First-principles data

Y4Sb3Bi in P2/c was studied in HSE, where its calculated electronic band gap equals 0.00 eV.
CuSn6Sb2 in P-62m was studied in revTPSS, where its calculated electronic band gap equals 0.00 eV.
Within GGA-PBEsol, K2ZrPoO6 in P4/mmm (P4/mmm order with 67% unlike pairs) is found to have a calculated electronic band gap of 0.00 eV.
Within GW (G₀W₀@HSE06), Ga4AlBAs6 in P3m1 is found to have a calculated electronic band gap of 0.92 eV.
Within r²SCAN+D3(BJ), ordered TiS1.25Te0.75 in P3m1 (using the Sn4S5Te3 cell parameters) is found to have a calculated electronic band gap of 0.00 eV.
Within r²SCAN+rVV10, Pd2AuTe6 in P-31m (-2.4% (0001) biaxial strain) is found to have a calculated electronic band gap of 0.00 eV.
Within HSE, Ga4Al2N3AsP2 in R3 is found to have a calculated electronic band gap of 0.00 eV.
Within revTPSS, indium sesquioxide (In2O3) in C2/m is found to have a calculated electronic band gap of 0.59 eV. In the lab, In2O3 (cubic, Ia-3) shows a band gap of 2.8 eV.
Pt3Mn4 in R3 (under 15 GPa pressure) was studied in HSE12s (remark: not the ground state), where its calculated electronic band gap equals 0.00 eV.
Within GW (G₀W₀@LDA), bismuth selenide bromide (BiSeBr) in P6_3mc is found to have a calculated electronic band gap of 1.85 eV. Measurements on BiSeBr (Pnma) find an optical gap of 1.5 eV (light polarised E parallel to c).
Within HSE, sodium chromate(VI) (Na2CrO4) in R-3 (+1% equibiaxial strain in (0001), other strain components zero) is found to have a calculated electronic band gap of 4.41 eV.
Within LAK, V4Mo3Ru2 in P-3m1 (under 8 GPa pressure) is found to have a calculated electronic band gap of 0.00 eV.
GeSi7 in Cm (+1.6% biaxial strain in the (010) plane) was studied in GLLB-SC, where its calculated electronic band gap equals 0.82 eV.
manganese monotelluride (MnTe) in F-43m (-1.5% (111) biaxial strain) was studied in PBEsol+DMFT, where its calculated electronic band gap equals 0.47 eV. Measurements on MnTe (zincblende, F-43m) find a band gap of 3.18 eV (film, 10 K).
ordered In0.4Ga0.6P0.8Sb0.2 in Cm (using the In2Al3P4Sb cell parameters) was studied in HSE, where its calculated electronic band gap equals 1.40 eV.
Within M06-SX, B2 cadmium monoxide (under 12 GPa pressure) (remark: doubtful) is found to have a calculated electronic band gap of 0.36 eV. Experimentally, CdO (Fm-3m) at ambient pressure has a band gap of 0.8 eV.
CdScSbS in R3m was studied in B3PW91, where its calculated electronic band gap equals 1.51 eV.
KMgSbBr2Cl4 in C2 was studied in r²SCAN, where its calculated electronic band gap equals 3.53 eV.
Within GGA-PBEsol, Sr6AsP2At3 in C2/m (-2% uniaxial strain parallel to [100]) is found to have a calculated electronic band gap of 1.36 eV.
Sn2ZrS4Te2 in P-3m1 (under 8 GPa pressure) was studied in HSEsol, where its calculated electronic band gap equals 0.00 eV.
Within PBEsol+DMFT, Sr2VInAl2S8 in P-42m is found to have a calculated electronic band gap of 0.88 eV.
Within HSE, ordered Hf0.5Zr0.5Pt6In in I4/mmm (+1.5% (110) biaxial strain) is found to have a calculated electronic band gap of 0.00 eV.
Li2GeTe3 in Cm (ordered variant in Imm2) was studied in AK13, where its calculated electronic band gap equals 0.62 eV.
AsSe2 in C2/m (under 8 GPa pressure) was studied in HSE06+D3(BJ), where its calculated electronic band gap equals 0.00 eV.